| formula | space group | case | measured | method | remark | result |
|---|---|---|---|---|---|---|
| bcc Fe (0 0 1) surface | Im-3m | 5.7 Å thin film | work function 4.67 eV ((001) face) | r2SCAN meta-GGA | - | work function 3.76 eV |
| AuCuSn2 | P-3m1 | (11-20) surface, 8.5 Å film | - | DFT (PBEsol) | - | mean distance to the nearest neighbour 2.652 Å; distance between the film's outermost nuclei 6.364 Å; shortest distance between two atoms 2.625 Å |
| Co2GaAs | - | (001) film, about 9 Å thick (on the ordered crystal's own axes), with Fe for the outermost Co | - | DFT (PBEsol) | - | magnetic moment 0.35 μB per atom |
| Sn4S5TeSe2 | Cm | - | - | DFT (PBEsol) | - | density of states within about 0.4 eV of the Fermi level 0.179 states/eV per atom |
| alpha-Al2O3 | - | - | shear modulus 160 GPa (ceramic, density 3.9 g/cm3), Young's modulus 400 GPa (corundum), C11 497 GPa (trigonal, single crystal, 298 K, adiabatic), C12 160 GPa (sapphire, 293 K), C13 114 GPa (sapphire, single crystal), C33 499.11 GPa (trigonal, single crystal, 300 K) | PBEsol+D3(BJ) | - | shear modulus (Hill average) 158.6 GPa; Young's modulus (Hill average) 390.6 GPa; elastic constant C11 464.7 GPa; elastic constant C12 151.0 GPa; elastic constant C13 121.9 GPa; elastic constant C33 466.5 GPa |
| ZnSiO3 | C2/m | neutral O vacancy (next to 3 Si and 1 Zn), 30-atom cell | - | HSE06@PBE | - | theoretical widest gap near the Fermi level 3.548 eV; theoretical gap between filled and empty levels 3.548 eV |
| Bi2Te2Se | - | neutral Te-on-Se antisite in a sheet, under -1% of biaxial strain in its plane, 35-atom cell | - | DFT (PBEsol) | - | height between the outermost atoms 7.398 Å; mean outward shift of the defect site's first shell of neighbours 0.100 Å; largest shift of a host atom 0.103 Å |
| KRbAu2 | Fm-3m | neutral Rb vacancy, 32-atom cell, from the pure elements | - | r2SCAN meta-GGA | doubtful | formation energy 2.91 eV |
| InAlO3 (10-10) surface | P63/mmc | 11.3 Å thin film | - | DFT (PBEsol) | - | mean distance to the nearest neighbour 1.913 Å; distance between the film's outermost nuclei 10.54 Å; shortest distance between two atoms 1.750 Å |
| PtPdGeSi | Pmn21 | - | - | MACE-MPA-0 (machine-learned potential) | - | bulk modulus 143 GPa |
| WTi3C4 | R-3m | neutral W on the Ti site (site 2 of 2), vs. pure elements, 32 atoms/cell | - | r2SCAN+D3(BJ)-ATM | - | formation energy 1.58 eV |
| Co3B (0 1 0) surface | Pnma | 9.8 Å thin film | - | DFT (PBEsol) | - | density of states within about 0.2 eV of the Fermi level 1.147 states/eV per atom; spin polarisation near the Fermi level -59.33 %; largest spin moment on one atom 1.363 μB |
| hausmannite (Mn3O4) | - | - | ordered moment 3.17 μB (hausmannite, for Mn, 29 K, octahedral B' site) | HSE06 hybrid DFT | - | theoretical widest gap near the Fermi level 2.182 eV; theoretical gap between filled and empty levels 2.182 eV; largest spin moment on one atom 4.418 μB |
| Ga5AlN6 | P31m | C substituting for N (site 3 of 3), C doping level: 5.56% | - | mBJ | - | net spin moment of the cell 1 μB; largest spin moment on one atom 0.314 μB |
| Ge4SSe2Te | Pm | - | - | rSCAN | - | theoretical widest gap near the Fermi level 0.870 eV; theoretical gap between filled and empty levels 0.870 eV |
| CaZn2Sb2 | P-3m1 | As substituting for Sb, 1 in every 12 substituted | - | DFT (PBEsol) | - | substitution energy -0.43 eV |